Computed values

Within WC, W [Im-3m] is found to have a density of electronic states g(E) within roughly 0.4 eV on either side of the Fermi level of 0.489 states/eV per atom.
Within PW91, HfTaO4 [R-3m, rhombohedral] is found to have a density of electronic states g(E) within roughly 0.2 eV on either side of the Fermi level of 0.883 states/eV per atom.
Within SevenNet-l3i5 (machine-learned potential), a (100)-oriented surface of In3P2As [I-4m2, tetragonal] (6.4 Å film) is found to have an E_surf of 0.54 J/m².
Within HSE06, MgZnGe2Te6 [Pm, monoclinic] (remark: doubtful: the step to a band edge, which was taken from another method's bands, may not hold here) is found to have a theoretical band gap of 0.53 eV.
Within PET-OMat-S (machine-learned potential), the (010) surface of Mo2AsP [Pmc21] (6.4 Å film) is found to have an E_surf of 2.06 J/m².
Within PBE0@PBE, the (110) surface of zinc-blende SiGe [F-43m] (3.9 Å film, hydrogen-capped) is found to have an electron affinity (EA) of 2.20 eV.
Within HSE06, a neutral K vacancy (next to 2 Cl and 4 I) in K4I3Cl [Pm-3m] (32-atom cell) is found to have a theoretical largest gap near EF of 4.889 eV, a theoretical highest occupied to lowest unoccupied eigenvalue gap of 0.123 eV, a total spin magnetic moment of the cell of 1 μB and a maximum site-projected spin moment of 0.106 μB.
A (110)-oriented surface of zinc telluride [F-43m, cubic] (4.4 Å film) was studied in PBEsol, where its ionization potential equals 5.38 eV. In the lab, it shows an ionisation energy of 5.76 eV ((110) face).
An atomically thin sheet of Hf2ZrS3Se3 was studied in WC (remark: doubtful), where its electron affinity (EA) equals 5.11 eV.
A neutral Mo monovacancy in TaMoS2Se2 [P3m1, trigonal] (24-atom cell, from the pure elements) was studied in LDA (remark: doubtful: it includes the strain energy of another functional's geometry), where its E_form equals 5.85 eV.
An atomically thin sheet of MgSn5O6 [Pm, monoclinic] (1 layer) was studied in LDA (remark: doubtful), where its hole effective mass (harmonic mean over directions) equals 4.642 m_e.
Substitutional Au on the Ni site in L12 PdNi3 [Pm-3m, cubic] (16.7% Au) was studied in PBE, where its mean dopant-site bond length (CN = 12) equals 2.642 Å and its relative change in mean atomic volume equals 7.732 %.
A (11-20)-oriented surface of RbLaS2 [R-3m, rhombohedral] (8.5 Å film) was studied in HSE06, where its electron affinity (EA) equals 1.44 eV.
A (11-20)-oriented surface of ScNbC2 [R-3m, rhombohedral] (6.4 Å film) was studied in r²SCAN, where its vacuum work function equals 3.32 eV.
Ge7C [Cm, monoclinic] was studied in PBEsol, where its minimum interatomic distance equals 1.997 Å.
A (111)-oriented surface of fluorite-type Al2Cu (6.6 Å film) was studied in r²SCAN, where its ⟨dNN⟩ equals 2.441 Å, its film thickness measured between the outermost atomic centers equals 4.582 Å and its minimum interatomic distance equals 2.423 Å.
Within PBEsol, a (010)-oriented surface of Nb2WCN2 [Amm2, orthorhombic] (4.4 Å film) is found to have a vacuum work function of 4.12 eV.
A neutral Cd monovacancy in a sheet of CdBiO2Cl (20-atom cell) was studied in PBEsol+D3, where its electron affinity (EA) equals 5.88 eV.
Within PBE, BaSrHgBi2 [Ima2, orthorhombic] (remark: doubtful: it includes the strain energy of another functional's geometry) is found to have an alloy formation enthalpy from the Ibam parent compounds Ba2HgBi2 and Sr2HgBi2 of 7.843 meV/atom.
A neutral Sc-on-Al antisite defect in Sc3AlN4 [R-3m, rhombohedral] (32-atom cell, from the pure elements) was studied in PBEsol, where its E_form equals -1.26 eV.
Within optB88-vdW, substitutional Ge on the As site in Cu4SbAs [P4mm, tetragonal] (1 in 4) (remark: doubtful: it includes the strain energy of another functional's geometry) is found to have a substitution energy E_sub of 0.04 eV.
A (11-20)-oriented surface of Cd2SSe [R-3m, rhombohedral] (6.0 Å film) was studied in PBE, where its ⟨dNN⟩ equals 2.727 Å, its film thickness measured between the outermost atomic centers equals 4.027 Å and its minimum interatomic distance equals 2.681 Å.
The (11-20) surface of GaAl2Sb3 [P3m1] (4.4 Å film) was studied in PBEsol, where its ionization potential equals 4.93 eV.
Within HSE06+D3(BJ)-ATM, a neutral Si monovacancy in hafnon (hafnium silicate) (36-atom cell) is found to have a theoretical largest gap near EF of 3.783 eV, a theoretical highest occupied to lowest unoccupied eigenvalue gap of 1.210 eV, a total spin magnetic moment of the cell of 4 μB and a maximum site-projected spin moment of 0.822 μB. Experiment gives undoped HfSiO4 (amorphous) a band gap of 6.0 eV.
Within PBE, an atomically thin sheet of 3R-tungsten disulfide (2 layers) is found to have a conduction-band effective mass of 0.30 m_e.
Within PBEsol, the (110) surface of Li2ScAg2 [C2/m] (10.4 Å film) is found to have an E_surf of 1.03 J/m².
Al5P3N2 [R3m, rhombohedral] was studied in HSE06, where its theoretical smallest direct gap equals 0.670 eV.
A (110)-oriented surface of rocksalt sodium iodide (6.8 Å film) was studied in PBE, where its electron affinity (EA) equals 2.50 eV. Measurements on NaI (Fm-3m) find an electron affinity of 1.5 eV.
Within HSE06@PBE, the (110) surface of rock-salt KCl [Fm-3m] (6.6 Å film) is found to have a theoretical band gap of 5.37 eV. Measurements on bulk KCl (Fm-3m) find a band gap of 8.7 eV.
Within LDA, a (100)-oriented surface of AlBP2 [C2/m, monoclinic] (17.6 Å film) (remark: doubtful: it includes the strain energy of another functional's geometry) is found to have an E_surf of 0.88 J/m².
Within vdW-DF-cx, a neutral H vacancy in monoclinic NaOH [P21/m] (24-atom cell, from the pure elements) (remark: doubtful: it includes the strain energy of another functional's geometry) is found to have an E_form of 2.74 eV.
Within PBE, Y4P3N [Pm-3m, cubic] is found to have a Debye temperature derived from elastic moduli of 455.4 K.